Computed values

Q: What does DFT (r2SCAN) give for tetragonal Fe₅Co₂Ni (P4₂/mmc, tetragonal) (remark: doubtful: it includes the strain energy of another functional's geometry)?
A: The relative energy vs. I4/mmm ordering is -3.445 meV atom⁻¹.

Task: estimate the DFT (r2SCAN) result for trigonal CoAu₅In₂Bi₂ (P3m1, trigonal) (under 0.5 GPa).
Answer: a-axis lattice constant 4.482 Å, c-axis lattice parameter 12.50 Å, ρ_calc 12.91 g cm⁻³, mean nearest-neighbour distance 2.747 Å, minimum first-shell distance around Au 2.730 Å and longest Au–neighbour distance in the first coordination sphere 3.515 Å

Task: estimate the MACE-MPA-0 (machine-learned potential) result for PbMgSe2 (Pmc21).
Answer: heat of formation -0.84 eV atom⁻¹

Task: estimate the SG4 result for hexagonal Hf₆CuTe₂ (P-62m, hexagonal).
Answer: density of electronic states g(E) within roughly 0.2 eV on either side of the Fermi level 0.471 states/eV per atom

Task: estimate the MACE-MPA-0 (machine-learned potential) result for rhombohedral FeCo₃Au₃ (R3m, rhombohedral) (remark: without LO-TO splitting).
Answer: highest phonon wavenumber at q = 0 (without LO–TO splitting) 206 cm⁻¹

Q: What does PET-OMat-S (machine-learned potential) give for orthorhombic NaHg (Pmma, orthorhombic) (P = 4 GPa, initial space group Cmcm)?
A: The ΔH relative to Pmma is 0.000 meV atom⁻¹.

Q: What does HSE06+D3(BJ) give for triclinic C₉H₁₁NO₃ (P1, triclinic)?
A: The calculated band-gap energy is 4.67 eV.

Task: estimate the DFT (PBEsol) result for TaAg8 (I4/mmm).
Answer: ρ_calc 11.48 g cm⁻³, mean nearest-neighbour distance 2.829 Å, a-axis lattice constant 8.824 Å, c-axis lattice parameter 3.879 Å and Ta-site bond length averaged over the 12 nearest neighbours 2.858 Å

Task: estimate the CHGNet 0.3.0+D3(BJ) (machine-learned potential) result for monoclinic C₁₀H₂I₂O₂S₂ (P2₁/c, monoclinic) (under 1.5 GPa) (remark: doubtful: it relaxed to a cell whose proportions differ from the given one's by over 8%).
Answer: cell volume per atom 13.7 Å3/atom
Experimentally, C10H2I2O2S2 (P21/c) at ambient pressure has a volume of 16.37 Å³/atom (93 K, diffraction).

Q: What does DFT (r2SCAN) give for monoclinic Pb₃Sn₂HgSe₆ (C2/m, monoclinic)?
A: The wavenumber of the lowest-lying optical phonon at the Brillouin zone centre (negative if imaginary) is -34.76 cm⁻¹.

Task: estimate the HISS+SOC result for tetragonal Ru₂AgNiAl₄ (P4mm, tetragonal).
Answer: density of electronic states g(E) within roughly 0.2 eV on either side of the Fermi level 0.260 states/eV per atom

Task: estimate the LAK result for tetragonal CsRb₂MnO₄ (I-42m, tetragonal) (under 1 GPa).
Answer: magnetic moment per atom 0.25 μB/atom

Task: estimate the TPSS result for cubic silicon ditelluride (SiTe₂) (Pa-3, cubic) (remark: doubtful: it includes the strain energy of another functional's geometry).
Answer: total energy relative to the octahedrally coordinated 1T polytype 149.6 meV atom⁻¹

Q: What does rev-vdW-DF2 give for trigonal HfVSn₂S₈ (P3m1, trigonal)?
A: The density of electronic states g(E) within roughly 0.4 eV on either side of the Fermi level is 0.255 states/eV per atom, the spin polarization ratio near the Fermi energy is 75.22 % and the highest spin magnetic moment among all atomic sites is 1.163 Bohr magnetons.

Task: estimate the PBEsol+DMFT result for tetragonal BaMg₂LaFe (P4/mmm, tetragonal) (biaxially strained by -1% in the (001) plane).
Answer: largest screened d-shell local moment in the paramagnetic phase 0.554 Bohr magnetons, maximum instantaneous local moment of a d shell 1.772 Bohr magnetons and ratio of the quasiparticle effective mass to the band mass 1.332

Task: estimate the DFT (PBEsol) result for cubic ZrCu₄Cd (F-43m, cubic).
Answer: cell volume per atom 14.0 Å3/atom